Computed values

HSE06@PBE predicts that a two-dimensional (2D) nanosheet of GaSe has an ionization potential (IP) of 5.98 eV.
r²SCAN gives a gallium atom occupying a germanium lattice site (Ga(Ge)) (site 1 of 3) in orthorhombic Ge3SiO8 (space group Pmmm, no. 47) (1 in 9) an a of 2.832 Å, a lattice parameter b of 6.178 Å, a cell length c of 6.192 Å, a doped-site bond distance d_avg, averaged over the 6 nearest neighbours of 1.922 Å and a relative change in volume per atom of 0.855 %.
PBE predicts that orthorhombic RuAlLa (space group Imma, no. 74) has an average DOS within approximately ±0.4 eV of the Fermi level of 0.737 states/eV per atom.
PBE gives the (001) surface of Sn4Ge3 (space group C2/m) (18.4 Å film) (remark: doubtful: it includes the strain energy of another functional's geometry) a γ_surf of 0.26 J/m2.
PBE gives the (100) surface of tetragonal MnNaP (space group P4/nmm, no. 129) (9.4 Å film) an average DOS within approximately ±0.2 eV of the Fermi level of 0.540 states/eV per atom, a spin polarization around the Fermi energy of -28.93 % and a largest on-site spin moment of 2.855 μB.
r²SCAN predicts that VSnO4 (space group Cmmm) has an average volume per atom of 11.0 Å^3/atom.
PBEsol predicts that monoclinic HfSe2 (space group P21/c, no. 14) has a calculated minimum direct band gap of 0.937 eV. When HfSe2 (1T, P-3m1) is measured, the smallest direct gap is 2.02 eV (reflectivity).
PBE+D3(BJ) predicts that the (100) surface of orthorhombic GeSiO4 (space group Pmn21, no. 31) (8.4 Å film) has an ionization potential (IP) of 6.82 eV.
HSE06@PBE predicts that the (100) surface of AlTaO4 (space group C2/m) (17.4 Å film) has an ionization potential (IP) of 8.91 eV.
r²SCAN predicts that orthorhombic ZnMgSr4N4 (space group Cmmm, no. 65) has an a of 5.443 Å, a lattice parameter b of 13.25 Å, a cell length c of 5.438 Å, a D_calc of 4.200 g/cm3, an average nearest-neighbour interatomic distance of 2.168 Å and a shortest interatomic contact of 1.841 Å.
optB86b-vdW predicts that RuZnB4 (space group Pmm2) has a calculated VBM–CBM gap of 0.00 eV.
rev-vdW-DF2 gives BaPbN2C2S2Cl2 (space group Pm) a formation energy of -0.82 eV atom⁻¹.
LDA predicts that the (110) surface of zinc-blende AlN (18.6 Å film) has a calculated minimum direct band gap of 2.811 eV. Measurements on AlN (F-43m) find a smallest direct gap of 5.93 eV (film, spectroscopic ellipsometry).
PET-OMat-S (machine-learned potential) predicts that the (110) surface of tetragonal Ru2NbTi (space group P4/mmm, no. 123) (4.3 Å film) has a γ_surf of 2.18 J/m2.
PBEsol predicts that Br substituting for Se in a sheet of NbSSe (25% Br) (remark: doubtful) has a workfunction of 5.78 eV.
PBEsol predicts that a zinc atom occupying a sodium lattice site (Zn(Na)) in orthorhombic Na2SiO3 (space group Cmc21, no. 36) (8.33% Zn) has an a of 10.49 Å, a lattice parameter b of 6.105 Å, a cell length c of 4.853 Å, a doped-site bond distance d_avg, averaged over the 5 nearest neighbours of 2.376 Å and a relative change in volume per atom of 0.224 %.